Calculated properties

At the r²SCAN level, La<sub>2</sub>ThIr<sub>3</sub>Cd<sub>3</sub> (Amm2) shows a V/N of 22.9 Å³/atom.
In the lab, ZnO (P63mc) shows a volume of 11.80 Å³/atom (diffraction). According to PET-OMAD-S+D3(BJ) (machine-learned potential), B3 zinc oxide has a V/N of 11.6 Å³/atom.
At the GGA-PBE level, Tl<sub>3</sub>NbSe<sub>4</sub> (I-43m) shows a V/N of 32.3 Å³/atom.
Measurements on TaNO (C2/m) find a volume of 13.51 Å³/atom (diffraction). At the GGA-PBEsol level, TaNO (C2/m) shows a V/N of 13.4 Å³/atom.